First-principles data

Ca2O6TiW (P21/c) by r²SCAN+U -> formation energy -3.03 eV atom⁻¹
B2MoNb2 (P4/mbm) by r²SCAN -> formation energy -0.72 eV atom⁻¹
B16Ca7GeO48Zr8 (R3) by r²SCAN -> formation energy -3.09 eV atom⁻¹
CoCu8O16Sr7 (Cm) by r²SCAN+U -> formation energy -1.82 eV atom⁻¹
La2O4Zn (Cmce) by r²SCAN+rVV10 -> formation energy -3.10 eV atom⁻¹
ZrSiO4 (I41/amd) by HSE06 -> formation energy -3.29 eV atom⁻¹ [observed: formation enthalpy = -2033.4 kJ/mol (zircon, 298 K)]
C15 GdRh2 by r²SCAN -> formation energy -0.74 eV atom⁻¹ [observed: formation enthalpy = -196.2 kJ/mol, or -0.6778 eV/atom (powder, direct synthesis calorimetry)]
Sc3InS6 (R3) by r²SCAN+rVV10 -> formation energy -1.81 eV atom⁻¹
Cd15Hg8NbS8Se16 (P1) by r²SCAN+rVV10 -> formation energy -0.53 eV atom⁻¹
Co8Ni23Pd (P4/mmm) by r²SCAN -> formation energy 0.02 eV atom⁻¹
O9Pr3Re2 (P-1) by r²SCAN -> formation energy -2.83 eV atom⁻¹
CaLa2O6Sn (R-3) by HSE06 -> formation energy -2.90 eV atom⁻¹
Ca2CdP2 (Cmc21) by HSE06 -> formation energy -1.01 eV atom⁻¹
F10O2Te2Xe (P21/c) by r²SCAN+rVV10 -> formation energy -1.73 eV atom⁻¹
Pd2AuTe6 (P-31m) by optB86b-vdW -> formation energy -0.24 eV atom⁻¹
Fe13O30Ti7 (P1) by r²SCAN+U -> formation energy -2.30 eV atom⁻¹
GaMg2Ru (Fm-3m) by r²SCAN -> formation energy -0.02 eV atom⁻¹
LaCuTeSe (P21/c) by r²SCAN+rVV10 -> formation energy -1.42 eV atom⁻¹
KNaLaNbO5 (P4/nmm) by r²SCAN -> formation energy -2.93 eV atom⁻¹
alpha-CuI2O6 by r²SCAN+U -> formation energy -0.49 eV atom⁻¹ [observed: CuI2O6 (monoclinic): formation enthalpy = -411 kJ/mol]
Al5Ba3 (P63/mmc), spin-unpolarized by r²SCAN -> formation energy -0.29 eV atom⁻¹
Nb3Sn2Ti3 (R32) by r²SCAN -> formation energy -0.28 eV atom⁻¹
Al2V2O7 (C2/c) by r²SCAN+U -> formation energy -2.81 eV atom⁻¹
AsMnNa (P4/nmm) by r²SCAN -> formation energy -0.69 eV atom⁻¹
bromellite (BeO) by HSEsol -> formation energy -2.95 eV atom⁻¹ [observed: formation enthalpy = -609.6 kJ/mol, or -3.159 eV/atom (wurtzite, 298 K)]
Al3CuMn2 (Cmmm) by r²SCAN -> formation energy -0.29 eV atom⁻¹
natisite-type GeNa2O5Ti by HSE06 -> formation energy -2.32 eV atom⁻¹
CoPd7 (I4/mmm) by r²SCAN -> formation energy -0.01 eV atom⁻¹
B2 LaMg (Pm-3m) by r²SCAN -> formation energy -0.12 eV atom⁻¹ [observed: formation enthalpy = -5.7 kcal/mol (298 K)]
MgIn2SnAs4 (I-42m) by r²SCAN+rVV10 -> formation energy -0.38 eV atom⁻¹
NaSe4Sn3 (I4/mmm) by r²SCAN+rVV10 -> formation energy -0.64 eV atom⁻¹
ClF2Ho (Pnma) by r²SCAN+rVV10 -> formation energy -3.88 eV atom⁻¹